DFT results

DFT (LDA) predicts that rhombohedral SrPtGe$_{2}$ (R-3m, #166) has a DOS within ~0.2 eV of E$_{F}$ of 0.311 states/eV per atom and a mean Fermi velocity ⟨v$_{F}$⟩ of 7.054 10⁵ m/s. HSEsol gives rhombohedral AuIn$_{2}$Sn$_{2}$Sb (R-3m, #166) (remark: doubtful) a DOS within ~0.2 eV of E$_{F}$ of 0.365 states/eV per atom. OFR2 gives beta-molybdenum monoboride (Cmcm, #63) a DOS within ~0.2 eV of E$_{F}$ of 0.444 states/eV per atom and a mean Fermi velocity ⟨v$_{F}$⟩ of 5.850 10⁵ m/s. DFT-r2SCAN gives NaCl-type indium monoselenide (biaxially strained by +0.75% in the (001) plane) a DOS within ~0.2 eV of E$_{F}$ of 0.478 states/eV per atom and a mean Fermi velocity ⟨v$_{F}$⟩ of 8.479 10⁵ m/s. r2SCAN-L gives orthorhombic Sn$_{2}$GeSi (Pmm2, #25) (biaxially strained by +0.75% in the (001) plane) a DOS within ~0.2 eV of E$_{F}$ of 0.047 states/eV per atom. HSEsol predicts that CrB-type scandium monosilicide (Cmcm, #63) (P = 5 GPa) has a DOS within ~0.2 eV of E$_{F}$ of 0.383 states/eV per atom and a mean Fermi velocity ⟨v$_{F}$⟩ of 5.891 10⁵ m/s. DFT (LDA) gives tetragonal Nb$_{2}$S (P4/nmm, #129) a DOS within ~0.2 eV of E$_{F}$ of 0.624 states/eV per atom. DFT-HSE06 gives cubic ZrNiCuZn (F-43m, #216) (cell parameters taken from TiNiCuZn) (remark: doubtful: the cells may be in different spin or electronic states, so their differences needn't come from the stated change) a DOS within ~0.2 eV of E$_{F}$ of 0.570 states/eV per atom. r2SCAN+SOC predicts that tetragonal La$_{2}$Ru$_{2}$GeSi (P4mm, #99) (P = 2 GPa) has a DOS within ~0.2 eV of E$_{F}$ of 0.734 states/eV per atom. DFT (LDA) gives MoCuZn2 (P4/mmm) a DOS within ~0.2 eV of E$_{F}$ of 0.307 states/eV per atom and a mean Fermi velocity ⟨v$_{F}$⟩ of 7.715 10⁵ m/s. When MnCoGe (P63/mmc) is measured, the ordered moment is 2.4 μB (hexagonal Ni2In-type, for Mn, NMR). DFT-HSE06 gives hexagonal MnCoGe a DOS within ~0.2 eV of E$_{F}$ of 0.296 states/eV per atom, a spin polarisation near the Fermi level of -17.69 % and a highest spin moment of any atom of 3.972 Bohr magnetons. DFT-HSE06 predicts that orthorhombic Si$_{3}$CSn$_{2}$ (Imm2, #44) (biaxially strained by -1.5% in the (100) plane) has a DOS within ~0.2 eV of E$_{F}$ of 0.047 states/eV per atom, a strain-induced change in total energy of 5.998 meV per atom and a mean in-plane stress σ$_{∥}$ (positive = tensile) of -3.210 GPa. HISS+SOC predicts that Mo3Rh (P63/mmc) has a DOS within ~0.2 eV of E$_{F}$ of 0.945 states/eV per atom. DFT (LDA) predicts that Rh2Al3 (P-3m1) has a DOS within ~0.2 eV of E$_{F}$ of 0.574 states/eV per atom. HISS predicts that tetragonal HfPtAg$_{2}$ (I4/mmm, #139) (cell parameters taken from HfPtPd$_{2}$) has a DOS within ~0.2 eV of E$_{F}$ of 0.279 states/eV per atom and a mean Fermi velocity ⟨v$_{F}$⟩ of 7.282 10⁵ m/s. DFT-r2SCAN gives tetragonal NbPtAl$_{2}$ (P4/mmm, #123) a DOS within ~0.2 eV of E$_{F}$ of 0.458 states/eV per atom and a mean Fermi velocity ⟨v$_{F}$⟩ of 4.730 10⁵ m/s. HSE03 predicts that Ba2CuAl7 (P-4m2) (remark: doubtful) has a DOS within ~0.2 eV of E$_{F}$ of 0.323 states/eV per atom. DFT (LDA) predicts that tetragonal Ti$_{4}$Zn (I4/mmm, #139) (biaxially strained by -1.2% in the (100) plane) has a DOS within ~0.2 eV of E$_{F}$ of 1.328 states/eV per atom. DFT-PBEsol gives tetragonal Sc$_{3}$Co$_{2}$Ga (P4/mmm, #123) (-1.2% strain applied along the [001] axis) a DOS within ~0.2 eV of E$_{F}$ of 0.504 states/eV per atom, a spin polarisation near the Fermi level of 24.90 %, a highest spin moment of any atom of 0.534 Bohr magnetons, a strain-induced change in total energy of 0.653 meV per atom and a uniaxial stress (tension positive) of -1.139 GPa. DFT-r2SCAN predicts that ScZrN2 (P4/mmm) (-1% uniaxial strain along [110]) has a DOS within ~0.2 eV of E$_{F}$ of 0.213 states/eV per atom, a mean Fermi velocity ⟨v$_{F}$⟩ of 8.994 10⁵ m/s, a strain-induced change in total energy of 1.774 meV per atom and a uniaxial stress (tension positive) of -4.917 GPa. DFT (LDA) predicts that cubic PdAuIn$_{2}$ (Fm-3m, #225) has a DOS within ~0.2 eV of E$_{F}$ of 0.244 states/eV per atom and a mean Fermi velocity ⟨v$_{F}$⟩ of 11.19 10⁵ m/s. DFT-PBEsol predicts that TaAg2Ga3 (P4mm) (on the lattice of TaAg2Al3) (remark: doubtful) has a DOS within ~0.2 eV of E$_{F}$ of 0.446 states/eV per atom. DFT-HSE06 gives WC-type ZrSe a DOS within ~0.2 eV of E$_{F}$ of 0.072 states/eV per atom. optB86b-vdW gives hexagonal Hf$_{5}$In (P-62m, #189) a DOS within ~0.2 eV of E$_{F}$ of 0.677 states/eV per atom.